We ran r2SCAN+D3(BJ) on a sheet of BiSbSeTe2 in C2/m (1 layer) and found that its formation energy is -0.21 eV/atom. We ran DFT-LDA on orthorhombic In2Al2P3As in Pmm2 and found that its formation energy is -0.38 eV/atom. We ran SevenNet-0 (machine-learned potential) on orthorhombic LaB2 in Fmmm and found that its volume is 18.3 Å³/atom. When tetragonal CsTlClI (1 1 0) in P4mm (13.7 Å slab) is calculated with HSE06@PBE, the computed band gap is 3.56 eV. When rhombohedral ordered Sc0.75In0.25N in R-3m is calculated with HSE03, the computed band gap is 1.49 eV. We ran DFT-LDA on the (010) surface of Pb2ZrTiO6 in Amm2 (4.0 Å film) (remark: doubtful: it includes the strain energy of another functional's geometry) and found that its surface energy is 1.31 J/m2. We ran GGA-PBEsol on hexagonal YH3O3 and found that its mean electronic relative permittivity is 3.447, its long-wavelength refractive index (mean over directions) is 1.857 and its birefringence (extraordinary less ordinary index) is 0.072. When MgCdSn2Si4O12 in C2 is calculated with DFT-LDA (remark: doubtful: it includes the strain energy of another functional's geometry), the formation energy is -2.55 eV/atom. When a sheet of InGaSSe in R3m (3 layers) is calculated with PBE+D3(BJ), the mean distance to the nearest neighbour is 2.507 Å, the height between the outermost atoms is 21.02 Å and the mean spacing of the layers is 8.004 Å. When orthorhombic ZrGa2 (0 1 0) in Cmmm (19.5 Å slab) is calculated with GGA-PBE, the work function is 3.91 eV. When cubic PdSeS in P213 is calculated with GGA-PBE, the density of states within about 0.4 eV of the Fermi level is 0.560 states/eV per atom. When a sheet of orthorhombic NbMoSe4 in Pmmn (2 monolayers) is calculated with DFT-LDA, the density of states within about 0.2 eV of the Fermi level is 0.648 states/eV per atom. We ran PBE+D3 on trigonal ordered K0.75Na0.25Au2 in P3m1 and found that its density of states within about 0.4 eV of the Fermi level is 0.239 states/eV per atom. When tetragonal WPt (1 0 1) in P4/mmm (11.4 Å slab) is calculated with GGA-PBE, the computed band gap is 0.00 eV. We ran GGA-PBE on monoclinic Rh3Te4 (0 0 1) in C2/m (11.9 Å slab) and found that its surface energy is 0.93 J/m2. When Vac(K)⁰ in rhombohedral KBe2BO3F2 in R32 (36-atom supercell) is calculated with r2SCAN+D3(BJ), the net spin moment of the cell is 1 μB and the largest spin moment on one atom is 0.123 μB. We ran GGA-PBEsol on tetragonal MnFeAl2 (1 1 0) in P4/mmm (8.1 Å slab) and found that its magnetic moment is 0.91 μB/atom. In the lab, MgO (Fm-3m) shows a volume of 9.34 Å³/atom (diffraction). When magnesia (MgO) is calculated with GGA-PBE, the volume is 9.6 Å³/atom. When Ga2Se2Te in R-3m is calculated with optB88-vdW (remark: doubtful: it includes the strain energy of another functional's geometry), the formation energy is -0.35 eV/atom. Experimentally, bulk SiO2 (P42/mnm) has an optical gap of 8.75 eV (single crystal, 290 K, optical absorption threshold). We ran HSE06@PBE on the (1 1 0) surface plane of orthorhombic tridymite (silicon dioxide) in C2221 (13.1 Å slab) and found that its computed smallest direct gap is 3.685 eV. In experiments on bulk CrB (orthorhombic, Bf type, Cmcm), the band gap is 0 eV (metallic, no gap). We ran GGA-PBEsol on tetragonal chromium monoboride (1 1 0) (6.1 Å slab) and found that its computed band gap is 0.00 eV. We ran GGA-PBEsol on tetragonal Ge3C (1 0 0) in P-4m2 (12.7 Å slab) and found that its surface energy is 0.73 J/m2. When Mn(Cu) (site 2 of 4) in tetragonal Au3Ag2Cu7 in P-4m2 (doped with 14.3% manganese) is calculated with GGA-PBEsol, the density of states within about 0.4 eV of the Fermi level is 0.357 states/eV per atom, the spin polarisation near the Fermi level is -27.18 %, the net spin moment of the cell is 4.271 μB and the largest spin moment on one atom is 3.881 μB. When monoclinic W2MoSi6 (1 0 0) in C2/m (3.9 Å slab) is calculated with GGA-PBEsol (remark: doubtful: it includes the strain energy of another functional's geometry), the surface energy is 2.75 J/m2.